DFT results

[SCAN0] zirconium disulfide (#12), substitutional selenium impurity at the sulfur site (site 2 of 3), 16.7% Se substitution: theoretical largest gap near E_F = 2.480 eV, theoretical energy gap between occupied and unoccupied states = 2.480 eV; vs measured: undoped ZrS2 (1T, P-3m1): band gap = 1.68 eV
[vdW-DF-C09] V4AuSiC2 (#187), (11-20) facet, slab thickness = 7.3 Å (remark: doubtful: it includes the strain energy of another functional's geometry): surface formation energy = 3.2 J/m²
[PET-OMAD-S+D3(BJ) (machine-learned potential)] HfZrS2Se2 (C2/m), sheet, 1 layer: cleaving energy = 0.7 J/m²
[SevenNet-l3i5 (machine-learned potential)] hafnium silicate (#109) (remark: doubtful: the cell and its end members may not have kept one structure): HfO2–SiO2 mixing energy (P42/mnm endmembers as reference) = 155.0 meV atom⁻¹
[HSE06 hybrid DFT] Tl2PdHgCl6 (thallium palladium mercury chloride) (#12): minimum nearest-neighbour distance = 2.297 Å
[HSE06 hybrid DFT] SC16 gallium arsenide, substitutional antimony impurity at the gallium site, 1 of 32 replaced: theoretical largest gap near E_F = 0.439 eV, theoretical energy gap between occupied and unoccupied states = 0.439 eV; vs measured: undoped GaAs (sphalerite, F-43m): band gap = 1.43 eV (at Γ)
[DFT-LDA] Hf4Co7Si6 (hafnium cobalt silicide) (#229), substitutional gold impurity at the cobalt site (6-fold site), 1 of 14 replaced: density of states N(E) averaged over approximately E_F ± 0.4 eV = 0.566 states/eV per atom
[r2SCAN+SOC] Ba-Pt-Pd-In compound BaPtPdIn2 (#129), (100) facet, slab thickness = 7.1 Å (remark: doubtful: it includes the strain energy of another functional's geometry): surface formation energy = 0.8 J/m²
[r2SCAN meta-GGA] Hf4TaN4 (I4/m), (101) surface, 11.4 Å film: electron work function = 3.4 eV
[SevenNet-0 (machine-learned potential)] hexagonal YGaO3 (P63cm): ΔE_f = -2.8 eV/atom
[TASK] LaMnSbO6 (#149): theoretical electronic band gap = 2.4 eV
[r2SCAN+rVV10] K2NaBi (P63/mmc), neutral Na vacancy, 32-atom cell: total magnetization of the cell = 1 Bohr magnetons, highest spin magnetic moment among all atomic sites = 0.200 Bohr magnetons
[HISS] Ag2S3 (silver sulfide) (#43), (100) facet, slab thickness = 15.0 Å: ionization potential (IP) = 6.2 eV
[DFT (PBEsol)] Ta6WC7 (tantalum tungsten carbide) (#12): theoretical electronic band gap = 0.0 eV
[WC] Y-Pd-Au compound YPd2Au8 (#12), (100) facet, slab thickness = 21.6 Å: electron work function = 4.7 eV
[PBEsol+DMFT] Ti-W-Cu-Al compound Ti2WCu4Al (#11): largest long-lived d-shell local moment in the paramagnetic state = 0.271 Bohr magnetons, largest equal-time local magnetic moment of any d shell = 1.687 Bohr magnetons, quasiparticle mass renormalisation = 1.155
[r2SCAN+SOC] Nb-Rh compound Nb13Rh3 (#38), substitutional gold impurity at the rhodium site (next to 12 Nb and 2 Rh), 1 of 6 replaced: density of states N(E) averaged over approximately E_F ± 0.4 eV = 0.814 states/eV per atom
[DFT (PBEsol)] HgGa2S2Se2 (#5), substitutional arsenic impurity at the selenium site, 10% As substitution (remark: doubtful): theoretical largest gap near E_F = 0.633 eV
[DFT-LDA] ZrWMo2S8 (zirconium tungsten molybdenum sulfide) (#156), substitutional bismuth impurity at the zirconium site, 1 of 4 replaced: density of states N(E) averaged over approximately E_F ± 0.4 eV = 0.157 states/eV per atom
[r2SCAN meta-GGA] K2Pd3Se4 (potassium palladium selenide) (#70): a-axis length = 6.354 Å, b-axis lattice constant = 11.02 Å, c-axis length = 26.57 Å; vs measured: a = 10.954 Å (Guinier X-ray powder diffraction, on the paper's own axes)
[HSE06 hybrid DFT] Ba3NiO4 (barium nickel oxide) (#167), substitutional chlorine impurity at the oxygen site (next to 6 Ba), 1 of 16 replaced: total magnetization of the cell = 7 Bohr magnetons
[r2SCAN meta-GGA] Sc-Pd-Al compound Sc2Pd5Al (#55), substitutional cobalt impurity at the palladium site (next to 2 Al, 7 Pd and 4 Sc), 1 of 20 replaced: substitution energy E_sub = 1.3 eV
[PBEsol+D3(BJ)] K4Si2AsP3 (#8): harmonic average of the effective mass of holes over crystal directions = 0.766 m₀, K2SiP2–K2SiAs2 mixing energy (Ibam endmembers as reference) = 1.052 meV atom⁻¹
[r2SCAN meta-GGA] CsRbY2Se4 (cesium rubidium yttrium selenide) (#187), neutral rubidium antisite on the cesium site, 32-site supercell: average nearest-neighbor outward relaxation at the defect site = -0.040 Å, largest atomic shift in the host crystal = 0.041 Å